Computed values

- ordered InSe₀.₇₅S₀.₂₅, ultrathin sheet: PBEsol (remark: doubtful) electron affinity 4.46 eV
- monoclinic ordered Mg₀.₂₅Hg₀.₅Zn₀.₂₅Se (space group C2, no. 5): SevenNet-l3i5 (machine-learned potential) bulk modulus 45 GPa
- ScPb2TaO6 (space group Amm2), +0.5% uniaxial strain along [001]: PBEsol0 calculated smallest direct gap 4.536 eV
- monoclinic KAg₃Se₂ (space group C2/m, no. 12), -1.5% biaxial strain in the (010) plane: r2SCAN longest distance from Ag to its first shell of neighbours 3.240 Å, strain normal to the (010) plane 1.159 %
- trigonal TaMoS₃Te (space group P3m1, no. 156): LDA volume 19.0 Å³ per atom
- hexagonal praseodymium(III) oxide, -4.5% uniaxial strain along [1-100]: PBE density of states within about 0.2 eV of the Fermi level 1.895 states/eV per atom, spin polarisation near the Fermi level 100 %, largest spin moment on one atom 1.840 μB, energy relative to the unstrained cell 10.59 meV/atom, uniaxial stress, positive in tension -5.008 GPa
- cubic Pt₂ReGa (space group Fm3̄m, no. 225), on the lattice of Pt2MnGa: LDA density of states within about 0.2 eV of the Fermi level 1.082 states/eV per atom, mean Fermi velocity 3.059 10⁵ m/s, largest spin moment on one atom 0.000 μB
- L10 CoPt (space group P4/mmm, no. 123), spins alternating (001) planes: PBE (remark: doubtful: it includes the strain energy of another functional's geometry) energy relative to the ferromagnetic start 35.60 meV per Co atom
- tetragonal SrPd₂Ge₂ (space group I4/mmm, no. 139): PBEsol density of states within about 0.2 eV of the Fermi level 0.548 states/eV per atom
- tetragonal TiTaAl₆ (space group P4/mmm, no. 123): PBE volume 16.0 Å³ per atom
- monoclinic ordered Mg₀.₅Cd₀.₅ZnSiO₄ (space group C2, no. 5), -1.5% biaxial strain in the (010) plane: r2SCAN (remark: doubtful) hole mass (harmonic mean over directions) 3.516 m_e
- wurtzite CdSe (space group P63mc), started as Cmc21: Stillinger-Weber (force field) volume 27.7 Å³ per atom [observed: volume = 28.05 Å³/atom (diffraction)]